Simulation summary

When PtGeS (R3m, No. 160) is calculated with r²SCAN, the enthalpy of formation is -0.5 eV/atom.
When MnFe4CoSi2 (R3m) is calculated with r²SCAN, the enthalpy of formation is -0.2 eV/atom.
When Ca3Ga2N4 (C2/c) is calculated with r²SCAN, the enthalpy of formation is -0.9 eV/atom.
We ran r2SCAN+rVV10 on Na6LiP5O16 (Cc, No. 9) and found that its enthalpy of formation is -2.4 eV/atom.
We ran PBEsol on NaMo6S8 (R-3) and found that its enthalpy of formation is -0.8 eV/atom.
We ran r2SCAN+rVV10 on Lu2SnO2 (I4/mmm, No. 139) and found that its enthalpy of formation is -2.8 eV/atom.
We ran r²SCAN on rhombohedral BiAlO3 (R3c) and found that its enthalpy of formation is -2.3 eV/atom.
When Ra2LaI2Br5 (P2_1/m, No. 11) is calculated with r2SCAN+rVV10, the enthalpy of formation is -2.3 eV/atom.
We ran r2SCAN+rVV10 on Li4ZnSi3 (P3m1, No. 156) and found that its enthalpy of formation is -0.2 eV/atom.
When SrTl3 (Pm-3m, No. 221) is calculated with PBE, the enthalpy of formation is -0.3 eV/atom.
We ran r²SCAN on orthorhombic SrCeO3 and found that its enthalpy of formation is -3.4 eV/atom. As measured, SrCeO3 (Pnma) has a formation enthalpy of -1687 kJ/mol (298.15 K, solution calorimetry in HCl + KI).
We ran r2SCAN+rVV10 on RbLuHfO4 (P2/m, No. 10) and found that its enthalpy of formation is -3.3 eV/atom.
We ran r2SCAN+rVV10 on CsBa2HfS4Cl (I4/mcm) and found that its enthalpy of formation is -2.2 eV/atom.
We ran r2SCAN+D4 on BiTeI (C2/m, No. 12) and found that its enthalpy of formation is -0.4 eV/atom. Experiment gives BiTeI (P3m1) a formation enthalpy of -82.58 kJ/mol, or -0.2853 eV/atom (298 K, EMF data of Aliev and Babanly 2008).
We ran r²SCAN on ReRuOs2 (Pmm2) and found that its enthalpy of formation is -0.1 eV/atom.
We ran r2SCAN+rVV10 on BaZn2P2 (Pnma, No. 62) and found that its enthalpy of formation is -0.9 eV/atom.
We ran r²SCAN on Lu4S5 (I4/m, No. 87) and found that its enthalpy of formation is -2.2 eV/atom.
When RbMoO3F (Cm, No. 8) is calculated with r²SCAN, the enthalpy of formation is -2.4 eV/atom.
When Ba2HfSe4 (I4/mmm, No. 139) is calculated with r2SCAN+rVV10, the enthalpy of formation is -2.0 eV/atom.
We ran r²SCAN on KTlSe2 (I-42d, No. 122) and found that its enthalpy of formation is -0.8 eV/atom.
We ran r²SCAN on YbPb (P4/mmm, No. 123) and found that its enthalpy of formation is -0.6 eV/atom. Measurements on it find a formation enthalpy of -130 kJ/mol, or -0.6737 eV/atom (300 K, direct synthesis calorimetry).
When Sr4Cd3Se7 (R3, No. 146) is calculated with r2SCAN+rVV10, the enthalpy of formation is -1.6 eV/atom.
We ran r2SCAN+U on CoSb2O6 (P-31m, No. 162) and found that its enthalpy of formation is -1.6 eV/atom.
We ran r2SCAN+D4 on SbCOI3 (P4mm, No. 99) and found that its enthalpy of formation is -0.3 eV/atom.